Q: What does GW (G0W0 from PBE) give for TiSiO₄ (No. 65) (under uniaxial strain of +1.6% in the [100] direction)?
A: The calculated band gap is 2.71 eV.

Q: What does DFT (PBEsol) give for wurtzite InP (under biaxial strain of -1% in the (0001) plane)?
A: The calculated band gap is 0.67 eV.
When InP (P63mc) is measured, the band gap is 1.42 eV (nanostructure, 300 K, photoluminescence).

Q: What does GLLB-SC give for Ba2ScNbO6 (P4/mmm)?
A: The calculated band gap is 2.23 eV.

Q: What does DFT (PBE) give for hexagonal YAlO₃ (under biaxial strain of +1.5% in the (11-20) plane)?
A: The calculated band gap is 3.47 eV.

Q: What does SCAN give for PbC₃ (No. 115) (lattice fixed to that of GeC₃)?
A: The calculated band gap is 0.00 eV.

Q: What does GW (G0W0 from PBE) give for SiH (No. 164) (-3% equibiaxial strain in (0001), other strain components zero)?
A: The calculated band gap is 2.95 eV.

Q: What does revPBE give for PbGeCSi (R3m)?
A: The calculated band gap is 0.00 eV.

Task: estimate the DFT (PBE) result for CdTe (P63/mmc).
Answer: calculated band gap 0.00 eV
Experimentally, CdTe (F-43m) has a band gap of 1.4 eV (p-type electrode).

Task: estimate the B3LYP result for ordered Ga₀.₅Al₀.₅P₀.₅Sb₀.₅ (No. 160) (under biaxial strain of +2% in the (0001) plane).
Answer: calculated band gap 1.25 eV

Q: What does DFT (PBE) give for MnRh2O4 (Fd-3m) (+4.5% shear strain between [001] and [110])?
A: The calculated band gap is 0.68 eV.

Task: estimate the HSE06@PBE result for NaSbTe₂ (No. 166) (under uniaxial strain of +2.4% in the [0001] direction).
Answer: calculated band gap 1.16 eV
When unstrained NaSbTe2 (alloy, Fm-3m) is measured, the band gap is 0.47 eV.

Q: What does HSE06 hybrid DFT give for Rb₃As₅O₉ (No. 157)?
A: The calculated band gap is 4.23 eV.